## TiAl3-type Pd$_{3}$In, at 5 GPa
WC results
average DOS within approximately ±0.2 eV of the Fermi level: 0.427 states/eV per atom
average v$_{F}$: 6.163 10⁵ m/s

## MnGaP2O8 (C2)
GGA-PBEsol results
bulk modulus B: 24 GPa

## SrAu$_{2}$Ga (R$\bar{3}$m)
r²SCAN results
bulk modulus B: 63 GPa

## In$_{3}$Al$_{2}$P$_{2}$Sb$_{3}$ (R3m), +3% axial strain in the [1$\bar{1}$00] direction
r2SCAN+rVV10 results
calculated E$_{gap}$: 0.00 eV

## chalcopyrite CuGaS$_{2}$
r²SCAN results
lowest optical-branch frequency at the BZ center (negative for an imaginary mode): 83.69 cm^-1

## Ba$_{2}$PbO$_{4}$ (Pbam)
WC results
calculated E$_{gap}$: 1.31 eV
observed: Ba2PbO4 (I4/mmm): band gap = 1.45 eV (powder, diffuse reflectance)

## NaHgPS$_{4}$ (I$\bar{4}$)
r²SCAN results
hole effective mass (harmonic mean over directions): 1.581 mₑ

## Nb$_{5}$Ga (Cmmm)
OFR2 results
average DOS within approximately ±0.2 eV of the Fermi level: 0.864 states/eV per atom

## Y2Fe2BC (Imma)
r²SCAN results
ρ$_{calc}$: 5.588 g cm⁻³
mean nearest-neighbour (NN) spacing: 2.235 Å
a: 4.925 Å
lattice constant b: 4.926 Å
unit-cell edge length c: 15.30 Å
mean separation ⟨d⟩ between boron and its 4 closest neighbors: 2.008 Å

## WC-type RuB
PBEsol+DMFT results
largest paramagnetic-state d-shell local moment at long times: 0.071 Bohr magnetons
largest equal-time local magnetic moment of any d shell: 1.508 Bohr magnetons
quasiparticle mass enhancement: 1.128

## Fe$_{2}$Ga$_{2}$Ge (C2/m)
HSE06 results
remark: not the ground state
atomic volume: 15.7 A^3/atom

## AgInBr$_{4}$ (I$\bar{4}$), at 3 GPa
HISS+SOC results
atomic volume: 29.2 A^3/atom

## BaSrF4 (P4/mmm)
GGA-PBEsol results
atomic volume: 17.6 A^3/atom

## RbTlInNbTe4 (I222), on the lattice of CsTlInNbTe4
PBE0 results
calculated E$_{gap}$: 2.40 eV

## F (I4/m), at 2 GPa
PET-OMat-S+D3(BJ) (machine-learned potential) results
lowest optical-branch frequency at the BZ center (negative for an imaginary mode): -51.59 cm^-1

## K$_{2}$ZnCdSTe$_{2}$ (Cm)
PET-OMat-S (machine-learned potential) results
ΔE$_{f}$: -0.81 eV per atom